Formula & Space group & Case & Method & Remark & Result & lab value \\
\hline
AlBNP & P-6m2 & - & PBE+D3(BJ) & - & cell parameter a 3.157 angstrom; c 6.506 angstrom; crystal density 2.447 g/cm³; mean NN distance 1.823 angstrom; d_min(N–first shell) 1.823 angstrom; largest N–ligand distance in the first coordination shell 1.823 angstrom & - \\
YSc4N5 & R-3m & - & PET-OMAD-S (machine-learned potential) & - & C44 155.8 GPa; polycrystalline Poisson's ratio ν (Hill average) 0.184; polycrystalline P-wave velocity 9.167 km/s; polycrystalline transverse sound velocity 5.704 km/s; elastic-constant Debye temperature TD 823.2 K & - \\
cubic YSn3 & - & - & optB88-vdW & without LO-TO splitting & highest phonon wavenumber at q = 0 (without LO–TO splitting) 133 cm⁻¹ & - \\
hexagonal Ni2In & - & - & optB88-vdW & doubtful & electronic density of states near the Fermi level (within about 0.2 eV) 0.606 states/eV per atom & - \\
ZrN & P63/mmc & started as P63/mmc & PET-OMat-S (machine-learned potential) & - & formation enthalpy -1.77 eV per atom & ZrN (Fm-3m): formation enthalpy = -372 kJ/mol, or -1.928 eV/atom (298 K) \\
Zn6S3Te2Se & P31m & - & PBE & - & C13 30.61 GPa; C33 112.2 GPa; C44 22.32 GPa; polycrystalline Poisson's ratio ν (Hill average) 0.292; polycrystalline P-wave velocity 4.344 km/s; polycrystalline transverse sound velocity 2.354 km/s & - \\
ordered AlSb0.25As0.75 & P3m1 & - & PBEsol & - & computed smallest direct gap 0.594 eV & - \\
Ba2SrTi3O9 & Cmmm & - & PBE+U & - & electron effective mass 0.66 m_e & - \\
PtCu2 & P-3m1 & on the lattice of PtNi2 & PBE & - & electronic density of states near the Fermi level (within about 0.2 eV) 0.331 states/eV per atom; mean carrier speed at the Fermi energy 8.727 10⁵ m/s & - \\
AgCuHgI4 & P222 & - & PBE & - & cell volume per atom 37.9 A^3/atom & - \\
hexagonal La2O3 & P-3m1 & +1% uniaxial strain along [0001] & PBE & without LO-TO splitting & highest phonon wavenumber at q = 0 (without LO–TO splitting) 424 cm⁻¹ & unstrained La2O3 (P-3m1): highest zone-centre phonon = 408 cm⁻¹ (single crystal, Raman spectroscopy) \\
CoNi2Si6 & P-3m1 & -2.4% uniaxial strain along [0001] & SevenNet-0 (machine-learned potential) & - & cell volume per atom 13.1 A^3/atom & - \\
MgZn2O3 & Cmc21 & - & rigid-ion Morse (force field) & - & cell volume per atom 11.8 A^3/atom & - \\
RuNi3Si8 & C2/m & - & PBE & doubtful: it includes the strain energy of another functional's geometry & formation enthalpy -0.36 eV per atom & - \\
CLYC (Cs2LiYCl6) & - & - & LDA & - & electron effective mass 1.34 m_e & - \\
Sc2YAlO6 & Cm & - & PBE & doubtful: it includes the strain energy of another functional's geometry & formation enthalpy -3.34 eV per atom & - \\
Gd4PtZn & F-43m & - & PBE+U & - & formation enthalpy -0.50 eV per atom & - \\
RuNiGeSi & P21/m & +4.5% biaxial strain in the (010) plane & PET-OMat-S (machine-learned potential) & - & ΔE vs. the undeformed cell 45.83 meV atom⁻¹; avg. in-plane stress (+ = tension) 11.76 GPa & - \\
Ba2ZrTiO6 & P4/mmm & +1.6% uniaxial strain along [001] & PBE & - & mean transverse strain ε_trans -0.371 % & - \\
monoclinic WO3 & P21/c & +0.8% uniaxial strain along [001] & PBE & doubtful: the cells may differ in a second way, such as a distortion that only some of them made, so their differences needn't come from the stated change & cell parameter a 7.676 angstrom; b-axis lattice constant 7.565 angstrom; crystal density 6.687 g/cm³; mean NN distance 1.810 angstrom; d_min(O–first shell) 1.777 angstrom; largest O–ligand distance in the first coordination shell 1.966 angstrom & WO3 (monoclinic, P21/c): a = 7.297, b = 7.528, c = 7.68 Å (powder, P21/n setting, XRD Rietveld refinement, on the paper's own axes); unstrained WO3 (P21/c): density = 7.16 g/cm³ (specific gravity) \\
hcp Mg & - & - & vdW-DF-cx & - & electronic density of states near the Fermi level (within about 0.2 eV) 0.419 states/eV per atom & - \\
YReIr2Si2 & Cmmm & - & WC & doubtful & electronic density of states near the Fermi level (within about 0.2 eV) 0.751 states/eV per atom & - \\
antiperovskite Gd3AlC & - & - & SevenNet-0 (machine-learned potential) & - & cell volume per atom 24.1 A^3/atom & - \\
FeNiO2 & C2/m & +1% uniaxial strain along [010] & RPBE & - & net magnetic moment μ 0.00 μB per atom & - \\